Calculated properties

Q: What does PBE+D3 give for a substitutional arsenic impurity at the sulfur site in orthorhombic SiS2 (1 in 24) (remark: doubtful: it includes the strain energy of another functional's geometry)?
A: The substitutional energy is 2.12 eV.

Q: What does PBE+D3(BJ) give for a neutral vacancy on the sulfur sublattice in trigonal HfSSe (P-3m1) (24-atom cell) (remark: doubtful: the moment doesn't fit the electron count, so bands are partly filled on this k-mesh)?
A: The net spin magnetisation per cell is 1.627 Bohr magnetons and the maximum spin magnetic moment on a single atom is 0.228 Bohr magnetons.

Q: What does PBE give for orthorhombic Ti4CN (F222)?
A: The average DOS within approximately ±0.4 eV of the Fermi level is 0.586 states/eV per atom.

Q: What does PET-OMat-S (machine-learned potential) give for trigonal BiSnCuAu (P3m1)?
A: The frequency of the lowest Γ-point optical mode (negative values denote imaginary frequencies) is 61.60 cm⁻¹.

Q: What does PBEsol+D3(BJ)-ATM give for rhombohedral ordered In0.75Ga0.25Sb0.25P0.75 (R3m)?
A: The mean atomic volume is 25.4 Å³ per atom.

Experimentally, Li2GeO3 (Cmc21) has an optical gap of 6.0 eV.
Task: estimate the HSE06@PBE result for orthorhombic Li2GeO3 (Cmc21).
Answer: theoretical lowest direct band-gap energy E_dir 5.593 eV

Q: What does MACE-MPA-0 (machine-learned potential) give for CuPt-ordered In0.5Ga0.5P?
A: The mean atomic volume is 23.9 Å³ per atom.

Q: What does r²SCAN+D3(BJ) give for monoclinic ordered PtS0.5Se1.5 (Pm)?
A: The average layer-to-layer distance is 5.223 Å.